When a sheet of SnZnTe2 is calculated with r2SCAN (remark: doubtful), the ionization potential (IP) is 5.93 eV.

When barium disilicide [P6/mmm, No. 191] is calculated with PBE, the average DOS within approximately ±0.2 eV of the Fermi level is 0.600 states/eV per atom and the average Fermi velocity is 5.444 10⁵ m/s.

We ran LDA on CdSiN2 [R3m] (-0.5% biaxial strain in the (0001) plane) and found that its strain energy Es is 0.830 meV per atom and its direction-averaged in-plane stress σip (positive for tension) is -1.507 GPa.

When O4SiSn [Pmma, No. 51] is calculated with SCAN (remark: doubtful), the hole effective mass (harmonic mean over directions) is 1.623 m₀.

When CHfNZr [R3m, No. 160] (-1.5% (0001) biaxial strain) is calculated with PBEsol, the atomic volume is 11.8 A^3/atom.

When CN2NbTaV [Amm2, No. 38] (+3% (010) biaxial strain, out-of-plane dimension fixed) is calculated with LDA, the calculated VBM–CBM gap is 0.00 eV.

When CdZnSc4O8 [F-43m] is calculated with MACE-MPA-0 (machine-learned potential), the bulk modulus B0 is 144 GPa.

When GaAl2SbAs2 [I-4m2] (at 6 GPa) is calculated with PBE, the lattice constant a is 4.061 Å, the lattice parameter c is 17.22 Å, the density ρ is 4.623 g/cm3, the ⟨dNN⟩ is 2.462 Å, the min. Sb–1NN distance is 2.579 Å and the longest Sb bond length in the first coordination shell is 2.579 Å.

When copper(II) fluoride [Pbca, No. 61] is calculated with r2SCAN+rVV10, the atomic volume is 10.7 A^3/atom. When CuF2 (P21/c) is measured, the volume is 11.45 Å³/atom (diffraction).

We ran HSE06 on cubic barium stannate and found that its calculated lowest direct bandgap is 2.449 eV. Experimentally, it has a smallest direct gap of 3.1 eV (cubic perovskite, single crystal, optical transmission).

When C5Si3Ti2 [P3m1, No. 156] (uniaxial [0001] strain of +0.5%) is calculated with PBEsol (remark: doubtful), the static k value is 18.2.

When Ni2SiAs [Pmn21] is calculated with MACE-MPA-0 (machine-learned potential), the softest optical mode frequency at q = 0 (negative if unstable) is 103.2 cm-1.

When GeO8PbSi2 [C2, No. 5] is calculated with PBE, the hole effective mass (harmonic mean over directions) is 3.661 m₀.

We ran r2SCAN on AuCl6Cs2Mn [P-3m1, No. 164] and found that its average DOS within approximately ±0.2 eV of the Fermi level is 0.446 states/eV per atom, its spin polarisation in the vicinity of the Fermi level is 98.27 % and its largest on-site spin moment is 4.351 μ_B.

When Al2Si [P-3m1, No. 164] is calculated with LDA, the average DOS within approximately ±0.2 eV of the Fermi level is 0.405 states/eV per atom and the average Fermi velocity is 13.20 10⁵ m/s.

When Hf2VZr [Imm2, No. 44] (-0.5% (001) biaxial strain) is calculated with PBE, the longest Hf bond length in the first coordination shell is 3.462 Å and the (001) out-of-plane strain is 0.676 %.